DFT results

Q: What does HLE16 give for CsKRb2Na4Te4 (I4mm)?
A: The mean electronic relative permittivity is 3.263, the long-wavelength refractive index (mean over directions) is 1.806 and the birefringence (extraordinary less ordinary index) is -0.021.

Task: estimate the DFT (PBEsol) result for Cs2CaCl4 (I4/mmm).
Answer: mean electronic relative permittivity 2.658, long-wavelength refractive index (mean over directions) 1.630 and birefringence (extraordinary less ordinary index) 0.003

Q: What does DFT (PBEsol) give for Bi2Au2K3Cs (Pm, no. 6) (remark: doubtful)?
A: The mean electronic relative permittivity is 9.070 and the long-wavelength refractive index (mean over directions) is 3.012.

Q: What does DFT (PBEsol) give for YN (P63/mmc, no. 194) (applied [1-100]–[11-20] shear of +1.5%) (remark: doubtful)?
A: The mean electronic relative permittivity is 7.649 and the long-wavelength refractive index (mean over directions) is 2.766.

Task: estimate the r2SCAN+D3(BJ) result for Mg4Bi2AsPO12 (Amm2) (at 6 GPa).
Answer: mean electronic relative permittivity 3.452 and long-wavelength refractive index (mean over directions) 1.858

Q: What does r2SCAN+D3(BJ) give for AlAgGeSe2S2 (C2, no. 5)?
A: The mean electronic relative permittivity is 6.270 and the long-wavelength refractive index (mean over directions) is 2.504.

Task: estimate the DFT (r2SCAN) result for TeSe2 (P41212, no. 92) (remark: doubtful).
Answer: mean electronic relative permittivity 15.43 and long-wavelength refractive index (mean over directions) 3.928

Task: estimate the DFT (PBEsol) result for La3NOSe2 (C2/m, no. 12).
Answer: mean electronic relative permittivity 7.196 and long-wavelength refractive index (mean over directions) 2.683

Q: What does DFT (PBEsol) give for In2YCsI4Br2 (P1, no. 1)?
A: The mean electronic relative permittivity is 4.457 and the long-wavelength refractive index (mean over directions) is 2.111.

Task: estimate the r2SCAN+D3(BJ)-ATM result for Zn2Be2Te3Se (Pm, no. 6).
Answer: mean electronic relative permittivity 6.999 and long-wavelength refractive index (mean over directions) 2.646

Q: What does N12 give for CuRb2Cs3Sb2 (R-3m, no. 166) (remark: doubtful)?
A: The mean electronic relative permittivity is 7.640 and the long-wavelength refractive index (mean over directions) is 2.764.

Q: What does DFT (PBEsol) give for Rb4OSe (P4/mmm) (remark: doubtful)?
A: The mean electronic relative permittivity is 3.571 and the long-wavelength refractive index (mean over directions) is 1.890.

Task: estimate the DFT (r2SCAN) result for CdZn2S2Se (Cmc21, no. 36).
Answer: mean electronic relative permittivity 5.747 and long-wavelength refractive index (mean over directions) 2.397

Task: estimate the DFT (PBEsol) result for GaAlSrS4 (I222, no. 23).
Answer: mean electronic relative permittivity 5.186 and long-wavelength refractive index (mean over directions) 2.277

Q: What does DFT (r2SCAN) give for half-Heusler RhHfAs (remark: doubtful)?
A: The mean electronic relative permittivity is 15.91, the mean lattice thermal conductivity at 300 K is 18.40 W/(m K), the mean lattice thermal conductivity at 300 K with a single isotope of each element is 18.49 W/(m K) and the long-wavelength refractive index (mean over directions) is 3.989.

Task: estimate the DFT (PBEsol) result for Mg2Cd4Se5Te (Cm, no. 8) (remark: doubtful).
Answer: mean electronic relative permittivity 6.653 and long-wavelength refractive index (mean over directions) 2.579

Task: estimate the DFT (r2SCAN) result for AlLaO3 (Imma, no. 74) (with the lattice vectors of YAlO3).
Answer: mean electronic relative permittivity 4.449 and long-wavelength refractive index (mean over directions) 2.109
Experimentally, unstrained AlLaO3 (R-3c) has a refractive index of 2 (single crystal, at 611 nm). Experimentally, unstrained AlLaO3 (perovskite, R-3c) has an electronic permittivity of 4.51 (single crystal, FTIR reflectivity with factorized TO-LO fit).

Task: estimate the r2SCAN+D3(BJ)-ATM result for NaBi2TaO6 (R3) (-1.5% biaxial strain in the (10-10) plane).
Answer: mean electronic relative permittivity 5.114 and long-wavelength refractive index (mean over directions) 2.261

Q: What does N12 give for NbTaLu2O8 (I-4, no. 82)?
A: The mean electronic relative permittivity is 4.603, the long-wavelength refractive index (mean over directions) is 2.145 and the birefringence (extraordinary less ordinary index) is -0.068.

Q: What does DFT (PBEsol) give for CuYBaS3 (Cmcm, no. 63) (remark: doubtful)?
A: The mean electronic relative permittivity is 7.008 and the long-wavelength refractive index (mean over directions) is 2.647.

Task: estimate the DFT (PBEsol) result for SnTlScBr6 (P312, no. 149) (+1.5% strain along [1-100], no Poisson relaxation).
Answer: mean electronic relative permittivity 4.624 and long-wavelength refractive index (mean over directions) 2.150

Q: What does DFT (r2SCAN) give for Ca2BaCs2Se4 (C2/m, no. 12)?
A: The mean electronic relative permittivity is 3.749 and the long-wavelength refractive index (mean over directions) is 1.936.

Q: What does DFT (PBEsol) give for Sn2TiSr3O9 (P-3m1, no. 164)?
A: The mean electronic relative permittivity is 4.730, the long-wavelength refractive index (mean over directions) is 2.175 and the birefringence (extraordinary less ordinary index) is -0.012.

Q: What does DFT (PBEsol) give for Cs3RbCu2P2 (Pm) (remark: doubtful)?
A: The mean electronic relative permittivity is 7.216 and the long-wavelength refractive index (mean over directions) is 2.686.